Calculations on Al2 Ge2 Y1 (P3̄m1) with DFT-PBEsol yield an a of 4.249 Å and a c-axis length of 6.533 Å. Experimentally, it has a = 4.205, c = 6.699 Å (diffraction).

Calculations on a Si_Ga center in ordered AgGa₀.₅Al₀.₅O₂ (P3̄m1) (substitution level 1/4) with DFT-PBEsol yield an a of 2.907 Å, a c-axis length of 12.43 Å, an average distance from the impurity site to the 6 nearest atoms of 1.829 Å and a relative variation of the volume per atom of -0.629 %.

Calculations on a Ta_Zr center in cubic CoZrF₆ (substitution level 1/4) with DFT-r2SCAN yield an a of 8.069 Å, an average distance from the impurity site to the 6 nearest atoms of 1.906 Å and a relative variation of the volume per atom of 0.727 %.

Calculations on Ga4PN3 (P-43m) with DFT-PBE yield an a of 4.799 Å.

With DFT-PBEsol, we obtain for a Ca_Sc center (site 1 of 2) in Al1 Ga3 N6 Sc2 (P3m1) (x_Ca = 16.7%) an a of 3.059 Å, a c-axis length of 14.79 Å, an average distance from the impurity site to the 6 nearest atoms of 2.299 Å and a relative variation of the volume per atom of 1.689 %.

Calculations on YGe3 (Cmcm) with DFT-r2SCAN yield an a of 4.024 Å, a unit-cell parameter b of 21.10 Å, a c-axis length of 3.897 Å, a D_calc of 6.160 g/cm³, a mean nearest-neighbour (NN) spacing of 2.604 Å and a smallest interatomic separation of 2.469 Å.

With DFT-PBEsol, we obtain for O8 Ti3 W1 (Cmmm) an a of 6.537 Å, a unit-cell parameter b of 6.653 Å and a c-axis length of 5.852 Å.

With DFT-PBEsol, we obtain for a Ca_Sr center in C14 SrMg₂ (substitution level 1/12) an a of 6.404 Å, a c-axis length of 10.21 Å, an average distance from the impurity site to the 16 nearest atoms of 3.740 Å and a relative variation of the volume per atom of -0.780 %.

Calculations on Al4 N5 Y1 (R3̄m) with DFT-PBEsol yield an a of 2.990 Å and a c-axis length of 36.64 Å.

With rVV10, we obtain for a N_O center (site 10 of 12) in ordered W₀.₂₅Mo₀.₇₅O₃ (Pm) (x_N = 8.33%) an a of 3.926 Å, a unit-cell parameter b of 3.743 Å, a c-axis length of 14.15 Å, a mean shortest interatomic distance from the doping site of 1.845 Å and a relative variation of the volume per atom of 0.813 %.

With DFT-PBE, we obtain for NaCl-type NaBr an a of 6.036 Å, a D_calc of 3.108 g/cm³, a mean nearest-neighbour (NN) spacing of 3.018 Å and an average distance from Br to its 6 nearest neighbors of 3.018 Å. Experimentally, it has a = 5.977 Å (NaCl structure, 299 K) and a density of 3.21 g/cm³ (298 K).

With DFT-PBEsol, we obtain for Ge2 Nb1 Si2 Ti1 (C2) an a of 4.882 Å, a unit-cell parameter b of 8.416 Å, a c-axis length of 4.982 Å, a D_calc of 6.359 g/cm³, a mean nearest-neighbour (NN) spacing of 2.578 Å and a conventional unit-cell parameter β of 119.2 °.

With DFT-PBE, we obtain for Pb3 S2 Se1 (C2/m) an a of 14.23 Å, a unit-cell parameter b of 4.291 Å, a c-axis length of 12.18 Å, a D_calc of 7.550 g/cm³, a mean nearest-neighbour (NN) spacing of 3.012 Å and a conventional unit-cell parameter β of 115.3 °.

With PBE+D3(BJ), we obtain for 1T-TiS₂ (+1.5% biaxial strain in the (0001) plane) an a of 3.412 Å and a c-axis length of 5.484 Å. As measured, unstrained TiS2 (hexagonal layered, P-3m1) has a = 3.408, c = 5.699 Å (powder).

Calculations on Ti substituting for W in WMn2Sn (Fm-3m) (12.5% Ti) with DFT-PBE yield an a of 6.096 Å, an average distance from the impurity site to the 8 nearest atoms of 2.677 Å and a relative variation of the volume per atom of 0.083 %.

With DFT-PBE, we obtain for AlH3 (R-3c) (under -1.6% of biaxial strain in the (0001) plane) an a of 4.419 Å and a c-axis length of 11.88 Å. Experiment gives unstrained AlH3 (α, R-3c) a = 4.449, c = 11.804 Å.